{"compound": "K1 Lu1 Te2", "space_group": "R-3m", "method": "DFT-PBEsol", "volume per atom [Å³/atom]": 33.2}
{"compound": "Al1 Ga1 Np1", "space_group": "P6/mmm", "system": "P6/mmm ordering, 40% unlike pairs", "method": "DFT-HSE06", "remark": "doubtful: it includes the strain energy of another functional's geometry", "energy relative to the P6/mmm ordering with 20% unlike pairs [meV/atom]": 4.635}
{"compound": "Al5 Ru1 Sc1", "space_group": "P4/mmm", "method": "PET-OMat-S (machine-learned potential)", "single-crystal elastic constant C44 [GPa]": 74.32, "Poisson's ratio (Voigt–Reuss–Hill average)": 0.247, "polycrystalline longitudinal elastic wave velocity vl [km s⁻¹]": 6.805, "S-wave velocity of the polycrystalline material [km s⁻¹]": 3.947, "Debye temperature ΘD from the average sound velocity [K]": 505.0}
{"compound": "Se4 Ti3", "space_group": "C2/m", "system": "under 4 GPa", "method": "TM", "electronic density of states near the Fermi level (within about 0.2 eV) [states/eV per atom]": 0.692, "spin polarization P close to the Fermi level [%]": 6.59}
{"compound": "Ag1 Hg1 In1 Te3", "space_group": "Cm", "method": "MACE-MPA-0 (machine-learned potential)", "lowest optical phonon frequency at Γ (imaginary shown as negative) [cm⁻¹]": 26.87}
{"compound": "P1 Si1 Zr3", "space_group": "Cmcm", "method": "MGGAC", "electronic density of states near the Fermi level (within about 0.2 eV) [states/eV per atom]": 0.657}
{"compound": "Bi2 Mn6 Ni1", "space_group": "P-62m", "system": "under biaxial strain of -3% in the (10-10) plane", "method": "rev-vdW-DF2", "computed band gap [eV]": 0.00}
{"compound": "Hf1 Te5", "space_group": "Cmcm", "system": "-3% [100] uniaxial strain", "method": "HSE06+D3(BJ)", "computed band gap [eV]": 0.00, "measured": "unstrained Hf1 Te5 (Cmcm): band gap 0.01 eV (single crystal, 15 K, ARPES)"}
{"compound": "TiCo2Al5", "space_group": "I4/mmm", "method": "EAM (force field)", "remark": "doubtful: it relaxed to a cell whose proportions differ from the given one's by over 8%", "shear modulus (VRH average) [GPa]": 36.55, "VRH Young's modulus [GPa]": 94.71, "single-crystal elastic constant C11 [GPa]": 126.7, "single-crystal elastic constant C12 [GPa]": 67.68, "single-crystal elastic constant C13 [GPa]": 61.32, "single-crystal elastic constant C33 [GPa]": 82.85}
{"compound": "Br2 Hf1 I4 In2", "space_group": "C2/m", "method": "DFT-HSE06", "average nearest-neighbor distance at the 6-coordinate Hf site [Å]": 2.759}
{"compound": "Zr4CoNi3Ge4", "space_group": "I-42m", "method": "DFT-PBEsol", "computed band gap [eV]": 0.00}
{"compound": "ZrB", "space_group": "Pnma", "method": "DFT-HSE06", "electronic density of states near the Fermi level (within about 0.2 eV) [states/eV per atom]": 0.403, "shear modulus (VRH average) [GPa]": 160.7, "VRH Young's modulus [GPa]": 376.0, "Poisson's ratio (Voigt–Reuss–Hill average)": 0.170, "polycrystalline longitudinal elastic wave velocity vl [km s⁻¹]": 8.011, "S-wave velocity of the polycrystalline material [km s⁻¹]": 5.050}
{"compound": "defect chalcopyrite HgGa2Se4", "system": "under uniaxial strain of +3% in the [001] direction, other dimensions fixed", "method": "HSE06@PBE", "computed smallest direct gap [eV]": 1.703, "measured": "unstrained HgGa2Se4 (thiogallate, I-4): smallest direct gap 1.95 eV (300 K, optical)"}
{"compound": "Ca1 Fe3 O4", "space_group": "Pm-3m", "system": "parallel spin configuration", "method": "DFT-PBEsol", "volume per atom [Å³/atom]": 10.5}
{"compound": "C7H13Cl2N", "space_group": "P2_12_12_1", "system": "under 0.5 GPa", "method": "HISS", "computed smallest direct gap [eV]": 7.288}
{"compound": "Ag2 S3", "space_group": "Fdd2", "method": "PBEsol+D3", "remark": "doubtful: it includes the strain energy of another functional's geometry", "ΔHf [eV atom⁻¹]": -0.01}
{"compound": "Eu3 Sn1 Te5 Zn1", "space_group": "R3m", "system": "biaxially strained by +3% in the (0001) plane, cell otherwise fixed", "method": "DFT-PBEsol", "largest on-site spin moment [μB]": 6.870, "strain energy per atom [meV/atom]": 14.57, "average in-plane stress (σxx + σyy)/2 (tensile > 0) [GPa]": 2.380}
{"compound": "Ti4Ru6Bi2SbAs", "space_group": "Cm", "system": "-2% biaxial strain in the (001) plane", "method": "DFT-PBEsol", "remark": "doubtful: the gap is so narrow that the bands may be crossed or inverted", "computed smallest direct gap [eV]": 0.313}
{"compound": "Sc2WMo", "space_group": "P4mm", "method": "DFT-PBEsol", "ΔHf [eV atom⁻¹]": 0.05}
{"compound": "H8 Sn1 Sr2", "space_group": "C2/m", "method": "DFT-r2SCAN", "volume per atom [Å³/atom]": 14.7}
{"compound": "Cd1 Hg4 S1 Se3 Te1", "space_group": "C222_1", "system": "under biaxial strain of +1% in the (010) plane", "method": "DFT-r2SCAN", "volume per atom [Å³/atom]": 29.9}
{"compound": "Al1 Cu3 Ni1", "space_group": "I4mm", "system": "under 5 GPa", "method": "DFT-PBEsol", "volume per atom [Å³/atom]": 11.3}
{"compound": "FePdSb", "space_group": "P4/nmm", "system": "spins parallel", "method": "DFT (LDA)", "largest on-site spin moment [μB]": 1.903}
{"compound": "Al3 B1 P1 Sb3", "space_group": "R3m", "method": "v2-sregTM", "electronic density of states near the Fermi level (within about 0.2 eV) [states/eV per atom]": 0.086}
{"compound": "As1 O8 Sc2 V1", "space_group": "Amm2", "system": "biaxially strained by +2.25% in the (001) plane, cell otherwise fixed", "method": "evGW0@r2SCAN", "computed smallest direct gap [eV]": 6.286, "median energy of optical transitions [eV]": 10.71}
{"compound": "Ti2Pd2GaSb", "space_group": "Ama2", "system": "at 5 GPa", "method": "DFT-r2SCAN", "lattice parameter along the a axis [Å]": 8.471, "lattice parameter b [Å]": 8.496, "unit-cell edge length c [Å]": 11.97, "calculated density [g/cm3]": 7.710, "mean nearest-neighbour distance [Å]": 2.544, "shortest Ti–neighbor distance in the first coordination shell [Å]": 2.451}
{"compound": "La1 Mg1 O1 P1", "space_group": "R-3m", "method": "B3LYP", "computed smallest direct gap [eV]": 3.601}
{"compound": "Cu1 F3", "space_group": "C2/m", "method": "rev-vdW-DF2", "largest on-site spin moment [μB]": 1.029, "median energy of optical transitions [eV]": 2.712}
{"compound": "La3 N1 Si1", "space_group": "Cmcm", "method": "DFT-PBEsol", "volume per atom [Å³/atom]": 23.6}
{"compound": "TiAu4", "space_group": "C2/m", "method": "WC", "computed band gap [eV]": 0.00}
{"compound": "SrRu2SiP", "space_group": "I4mm", "method": "DFT-HSE06", "remark": "doubtful: it includes the strain energy of another functional's geometry", "ΔHf [eV atom⁻¹]": -0.94}
{"compound": "VAu5As", "space_group": "P4/mmm", "method": "DFT-r2SCAN", "remark": "not the ground state", "magnetization M [Bohr magnetons per atom]": 0.42}